Simulation summary

Within HSE06, Au4InBi (R3) (-4.5% biaxial strain in the (0001) plane) is found to have a calculated bandgap of 0.0 eV.
Within HSE06@PBE, Si6GeC5 (P31m) (-2% biaxial strain in the (0001) plane) is found to have a calculated bandgap of 2.0 eV.
LiCrSi2O6 pyroxene (C2/c, no. 15) (spin-unpolarized) was studied in AM05, where its calculated bandgap equals 0.0 eV.
ScIn2N3 (Cmc21, no. 36) ([001] axis strained uniaxially by +0.5%) was studied in LDA, where its calculated bandgap equals 1.5 eV.
Within GGA-PBE, FePtPdNi (Cmmm) is found to have a calculated bandgap of 0.0 eV.
Within GGA-PBEsol, tetragonal BaTiO3 (P4mm) (at 8 GPa) is found to have a calculated bandgap of 1.9 eV. Experimentally, BaTiO3 (P4mm) at ambient pressure has a band gap of 3.2 eV.
PbHfCSn (R3m, no. 160) was studied in LDA, where its calculated bandgap equals 0.0 eV.
Within AM05, ordered Ta0.5Nb0.5C (P-6, no. 174) (pressurized to 5 GPa) is found to have a calculated bandgap of 0.0 eV.
Within rVV10, 4H-gallium monoselenide is found to have a calculated bandgap of 0.6 eV. Measurements on GaSe (P63mc) find a band gap of 2.3 eV (film, 3 layers, 77 K, scanning tunnelling spectroscopy).
Within LDA, an ultrathin sheet of PbZnSe2 is found to have a calculated bandgap of 1.0 eV.
KCd4P3 (R-3m, no. 166) was studied in PBE0, where its calculated bandgap equals 1.3 eV.
ordered W0.5Mo0.5Se2 (Pmma, no. 51) (+2% (100) biaxial strain) was studied in GFN1-xTB (tight binding), where its calculated bandgap equals 1.1 eV. In the lab, W0.5Mo0.5Se2 (monolayer, P63/mmc) shows an optical gap of 1.65 eV (monolayer, 12 K, photoluminescence).
Within HSE06@PBE, In3Ga2AlP6 (P3m1) (+1.2% biaxial strain in the (0001) plane) is found to have a calculated bandgap of 1.5 eV.
Within HSE06@PBE, SnSi7 (P-43m) is found to have a calculated bandgap of 0.7 eV.
SnMgO2 (P4/nmm, no. 129) was studied in PBE+D3, where its calculated bandgap equals 1.6 eV.
SnWS2Se2 (P2/m, no. 10) was studied in MS2, where its calculated bandgap equals 0.0 eV.
Within r²SCAN+D3(BJ), K5AgTe3 (P-62m, no. 189) (pressurized to 2 GPa) is found to have a calculated bandgap of 1.5 eV.
CaSnO2Se (Amm2, no. 38) (pressurized to 10 GPa) was studied in GGA-PBE, where its calculated bandgap equals 0.3 eV.
Within HSE06@PBE, 2H-stannic sulfide is found to have a calculated bandgap of 2.0 eV. In the lab, it shows a band gap of 2.28 eV (single crystal, p-type, halogen-free vapor transport, 5% excess sulfur).
RbLiTa2O6 (Amm2, no. 38) was studied in GGA-PBEsol, where its calculated bandgap equals 2.5 eV.
Within HSE06@PBE, ordered Ge2.5Si0.5N4 (I-4, no. 82) (applied [100]–[001] shear of +2.25%) is found to have a calculated bandgap of 3.3 eV.
Within GGA-PBEsol, Ga2BP3 (Imm2, no. 44) (-1.5% (001) biaxial strain) is found to have a calculated bandgap of 0.6 eV.
An ultrathin sheet of SnBrI was studied in GGA-PBE, where its calculated bandgap equals 2.2 eV.
ZnCdGa4O8 (F-43m, no. 216) (pressurized to 2.5 GPa) was studied in HSE06@PBE, where its calculated bandgap equals 3.7 eV.
Within r²SCAN, SnWO5 (Pm, no. 6) (-0.8% (001) biaxial strain) is found to have a calculated bandgap of 1.0 eV.
CoCl2 (cobaltous chloride) (P-3m1, no. 164) (constrained to the CoBr2 lattice) was studied in HSE06, where its calculated bandgap equals 4.2 eV. Experiment gives unstrained CoCl2 (R-3m) an optical gap of 3.35 eV (single crystal, charge-transfer absorption edge).
CaCdZnSb2 (P3m1, no. 156) was studied in LDA, where its calculated bandgap equals 0.0 eV.
In4GaAlP6 (Pm, no. 6) ([100] axis strained uniaxially by +3%) was studied in LDA, where its calculated bandgap equals 0.5 eV.
Within GGA-PBEsol, PbCdSSe (P63mc, no. 186) ([0001] axis strained by -2.25%, remaining dimensions unchanged) is found to have a calculated bandgap of 1.0 eV.
ZrO2 (Pca21) was studied in r²SCAN+rVV10, where its calculated bandgap equals 4.3 eV. As measured, ZrO2 (phase not stated) has a band gap of 5.8 eV (indirect).
Hf2ZrTiO8 (P-42m) (-3% uniaxial strain along [110]) was studied in GLLB-SC, where its calculated bandgap equals 5.6 eV.
HfNbN2 (P-6m2) (on the lattice of HfMoN2) was studied in rSCAN, where its calculated bandgap equals 0.0 eV.